DFT-LDA gives WMoS2Te2 in P3m1 a direction-averaged hole mass mh (harmonic mean) of 0.888 m_0.

r2SCAN+D3(BJ) gives a free-standing 2D crystal of gallium antimonide (GaSb) (bilayer, parallel stacking, Sb over Ga) a density of states within about 0.2 eV of the Fermi energy of 0.386 states/eV per atom and an interlayer binding energy Eb of the two sheets of 0.413 J/m².

PET-OMAD-S+D3(BJ) (machine-learned potential) predicts that a free-standing 2D crystal of Y2Te2Se (bilayer, 180° twist, Te on top of Te) has an interlayer binding energy Eb of the two sheets of 0.436 J/m².

HSEsol gives a sheet of PtSe2 (two layers, turned 180°, Se over a deeper Se) a theoretical direct band gap of 1.554 eV.

GGA-PBEsol gives GaAlAsP in Pmm2 (superlattice period 1 + 1) a mass density of 3.910 g/cm³, a ⟨dNN⟩ of 2.394 Å, a cell length a of 3.933 Å, a lattice parameter b of 3.935 Å, a lattice constant c of 5.560 Å and an average distance between P and its 4 nearest neighbours of 2.380 Å.

r²SCAN gives the Th-Zn compound ThZn2 in P6/mmm a density of states within about 0.4 eV of the Fermi energy of 0.893 states/eV per atom.

DFT-LDA gives the Pd-Rh compound PdRh in Pmmm (superlattice period 3 + 3) a density of states within about 0.4 eV of the Fermi energy of 1.495 states/eV per atom.

PET-OMat-S (machine-learned potential) predicts that SnGe3Se2S2 in Pm (superlattice period 2 + 2) has a cell volume per atom of 24 A^3/atom.

GGA-PBE predicts that Li2SrTaNbO7 in P4/mmm (superlattice period 2 + 2) has a direction-averaged hole mass mh (harmonic mean) of 1.812 m_0.

GGA-PBEsol gives Pt2Ni2GeSi3 in Pm a cell length a of 5.398 Å, a lattice parameter b of 3.465 Å, a lattice constant c of 5.837 Å, a mass density of 10.11 g/cm³, a ⟨dNN⟩ of 2.345 Å and a ∠(a, c) of the conventional cell of 90.21 degrees.

Measurements on CdGeAs2 (I-42d) find a = 5.943, c = 11.217 Å (tetragonal) and a density of 5.6 g/cm³ (chalcopyrite, 298 K, crystalline). r²SCAN gives chalcopyrite cadmium germanium arsenide in I-42d a cell length a of 5.984 Å, a lattice constant c of 11.31 Å, a mass density of 5.494 g/cm³, a ⟨dNN⟩ of 2.498 Å and an average distance between Cd and its 4 nearest neighbours of 2.649 Å.

PET-OMat-S (machine-learned potential) predicts that Rb2Li2SeS in P21/m (superlattice period 2 + 2) has a formation energy per atom of -1.2 eV per atom.

DFT-LDA predicts that Ga2PSb in R3m has a density of states within about 0.4 eV of the Fermi energy of 0.059 states/eV per atom.

rev-vdW-DF2 gives a free-standing 2D crystal of GeSb2Se4 (2L, θ = 180°, Se aligned over a deeper Se atom) a theoretical electronic band gap of 0.0 eV.

GGA-PBE predicts that HfMoCN in P-3m1 (superlattice period 2 + 2) has a cell volume per atom of 12 A^3/atom.

r2SCAN+rVV10 predicts that W2ReMoSe8 (tungsten rhenium molybdenum selenide) in P-6m2 (superlattice period 1 + 1) has a density of states within about 0.4 eV of the Fermi energy of 0.187 states/eV per atom, a degree of spin polarisation around EF of 53.78 % and a largest local magnetic moment (spin contribution) of 0.851 Bohr magnetons.

PET-OMat-S (machine-learned potential) predicts that YAl2SiGe in P3m1 (superlattice period 1 + 1) has a formation energy per atom of -0.4 eV per atom.

MACE-MPA-0 (machine-learned potential) predicts that Mg4SSe2Te in I-42m has a B0 of 47 GPa.

rev-vdW-DF2 predicts that a free-standing 2D crystal of molybdenum ditelluride (MoTe2) has a formation energy per atom of -0.2 eV per atom.

MACE-MPA-0 (machine-learned potential) gives the Co-Ir-Ni-Cu compound Co2Ir2NiCu3 in P2 (superlattice period 1 + 1) a formation energy per atom of 0.1 eV per atom.

When NiCoSi (Pnma) is measured, a = 4.964 Å (powder, Guinier X-ray diffraction, on the paper's own axes). GGA-PBEsol predicts that NiCoSi (nickel cobalt silicide) in Pnma has a mass density of 7.735 g/cm³, a ⟨dNN⟩ of 2.292 Å, a cell length a of 4.853 Å, a lattice parameter b of 3.690 Å, a lattice constant c of 6.987 Å and an average distance between Ni and its 16 nearest neighbours of 2.676 Å.

HSE06@PBE gives a free-standing 2D crystal of ZrSSe an electron affinity χ of 4.7 eV.

GGA-PBEsol gives ScInN2 (scandium indium nitride) in P3m1 (superlattice period 2 + 2) a formation energy per atom of -0.9 eV per atom.

MACE-MPA-0 (machine-learned potential) predicts that CdHgZn2Te4 (cadmium mercury zinc telluride) in P3m1 (superlattice period 2 + 2) has a cell volume per atom of 33 A^3/atom.

GGA-PBEsol gives NaAgAu2O2 (sodium silver gold oxide) in Cmme (superlattice period 1 + 1) (remark: doubtful) a formation energy per atom of -0.4 eV per atom.

r²SCAN gives Ge2N2O in Cmc21 an electron band mass of 0.32 m_0.

GGA-PBE predicts that GaAl2PAs2 in Imm2 has a cell volume per atom of 23 A^3/atom.

MACE-MPA-0 (machine-learned potential) predicts that RuPtNi2Ge4 (ruthenium platinum nickel germanide) in Pm has a formation energy per atom of -0.3 eV per atom.

PBE+rVV10L gives WMoSe2Te2 in P3m1 an electron band mass of 0.51 m_0.

GGA-PBEsol gives LaYCl6 (lanthanum yttrium chloride) in P-6 a formation energy per atom of -2.4 eV per atom.

When HfO2 (monoclinic, P21/c) is measured, the formation enthalpy is -1144.7 kJ/mol (298 K). GGA-PBE predicts that cubic hafnium oxide (remark: doubtful: it includes the strain energy of another functional's geometry) has a formation energy per atom of -3.5 eV per atom.

PET-OMat-S (machine-learned potential) predicts that IrCoSi2 (iridium cobalt silicide) in Pmc21 has a formation energy per atom of -0.6 eV per atom.